## Al6Ga2P7N [Cm, monoclinic], +4.5% shear strain between [001] and [010]
r2SCAN meta-GGA results
remark: doubtful: it includes the strain energy of another functional's geometry
elastic strain energy: 5.564 meV/atom

## ordered GeZr0.5Ti0.5O3 [P4mm, tetragonal]
revTPSS results
hole effective mass (harmonic mean over directions): 0.606 m_0

## ordered PbZr0.5Ti0.5O3 [I4/m, tetragonal]
DFT (PBEsol) results
hole effective mass (harmonic mean over directions): 0.659 m_0

## CoPt [Pm-3m, cubic], on the lattice of CoTi
PW91 results
density of electronic states g(E) within roughly 0.2 eV on either side of the Fermi level: 1.761 states/eV per atom
mean carrier speed at the Fermi energy: 2.268 10⁵ m/s
spin polarisation in the vicinity of the Fermi level: -80.39 %
maximum local spin moment: 1.867 μ_B
expt.: unstrained CoPt (P4/mmm): ordered moment = 1.7 μB (powder, for Co, neutron diffraction)

## SiSSe [P3m1, trigonal], on the lattice of GeSSe
PET-OMat-S+D3(BJ) (machine-learned potential) results
compression modulus: 32 GPa

## SrSnNbTiO6 [F-43m, cubic], -1.5% biaxial strain in the (001) plane
PET-OMAD-S (machine-learned potential) results
elastic strain energy: 6.848 meV/atom
direction-averaged in-plane stress σip (positive for tension): -6.043 GPa

## Nb3MoS7Se [P3m1, trigonal], +1% biaxial strain in the (0001) plane
DFT-LDA results
volume per atom: 18.6 Å³/atom

## SnSi4C5 [R3m]
DFT (PBE) results
formation energy: 0.05 eV per atom

## WMoN [R3m, rhombohedral]
DFT (PBE) results
density of electronic states g(E) within roughly 0.2 eV on either side of the Fermi level: 0.565 states/eV per atom
mean carrier speed at the Fermi energy: 3.883 10⁵ m/s
direction-averaged Drude plasma frequency: 4.508 eV
ωp (basal plane): 4.816 eV
Drude plasma frequency for light polarized along c: 3.817 eV
direction-averaged resistivity scaling figure of merit (ρ0λ): 10.71 10⁻¹⁶ Ω m²

## Al3PSb2 [P3m1], on the lattice of Al3AsSb2
DFT (PBEsol) results
elastic tensor component C44: 25.51 GPa

## Li2CuFeF7 [Imma, orthorhombic]
PBE+U results
magnetization M: 0.36 Bohr magnetons per atom

## ordered Ga0.75Al0.25P0.75As0.25 [Cm, monoclinic], +2% biaxial strain in the (001) plane
DFT (PBE) results
volume per atom: 22.1 Å³/atom

## ordered AlP0.25As0.75 [P-43m, cubic], -2% uniaxial strain along [001]
PBEsol+SOC results
calculated electronic band gap: 1.02 eV

## ordered Al0.5Ga0.5As [P-4m2, tetragonal], +1.6% biaxial strain in the (001) plane
PET-OMat-S (machine-learned potential) results
volume per atom: 24.1 Å³/atom

## ordered TiS1.5Se0.5 [P3m1, trigonal]
DFT-LDA results
elastic tensor component C33: 61.65 GPa
elastic tensor component C44: 21.49 GPa

## ordered Hf0.5Zr0.5O2 [P4/nbm, tetragonal]
r2SCAN meta-GGA results
a: 5.096 angstrom
unit-cell parameter c: 5.071 angstrom
ρ: 8.417 g/cm³
mean nearest-neighbor separation: 2.080 angstrom
shortest Zr nearest-neighbor distance: 2.058 angstrom

## ZnGeBr6, isolated sheet
HSE06@PBE results
calculated electronic band gap: 2.63 eV

## ordered NaBr0.75Cl0.25 [Pm-3m, cubic], -1% biaxial strain in the (001) plane
r2SCAN meta-GGA results
ρ: 3.095 g/cm³
mean nearest-neighbor separation: 2.898 angstrom
shortest Cl–neighbor distance in the first coordination shell: 2.898 angstrom
longest Cl bond length in the first coordination shell: 2.933 angstrom

## α-MgCl2, -1.2% biaxial strain in the (0001) plane
PBE+D3(BJ) results
lowest ω_opt(Γ) (< 0 if imaginary): 158.3 cm-1

## NaH [Fm-3m], +2.4% uniaxial strain along [001]
DFT (PBEsol) results
lowest ω_opt(Γ) (< 0 if imaginary): 443.5 cm-1
relative permittivity εr (electronic contribution, averaged over directions): 3.242
static refractive index n(0) averaged over directions: 1.800
ne − no: 0.017
expt.: unstrained NaH (B1, Fm-3m): refractive index = 1.47 (at 589 nm)

## CaMgSi [Pnma, orthorhombic]
PET-OMat-S+D3(BJ) (machine-learned potential) results
remark: without LO-TO splitting
highest-frequency Γ mode without LO–TO splitting: 308 cm-1

## W2Mo2Se7Te [Pm], -1.5% biaxial strain in the (100) plane
rev-vdW-DF2 results
volume per atom: 20.8 Å³/atom

## La2ScGaO6 [P4/mmm, tetragonal]
DFT (PBEsol) results
electron band mass: 0.62 m_0

## Ta3VO10 [Pm, monoclinic], at 10 GPa
r2SCAN meta-GGA results
calculated lowest direct band-gap energy E_dir: 2.018 eV